Calculated properties

Sb2O5 (C2/c)
functional: AM05
a-axis lattice constant: 12.746 Å
unit-cell edge length b: 4.845 Å
c-axis lattice parameter: 5.472 Å
beta: 103.59 °
lab value: a = 12.65, b = 4.78, c = 5.42 Å (powder, X-ray diffraction, on the paper's own axes)

KTP-type TlTiO(PO4)
functional: PBE0
a-axis lattice constant: 12.978 Å
unit-cell edge length b: 6.511 Å
c-axis lattice parameter: 10.563 Å
lab value: a = 12.906, b = 6.468, c = 10.519 Å (293 K, diffraction, on the paper's own axes)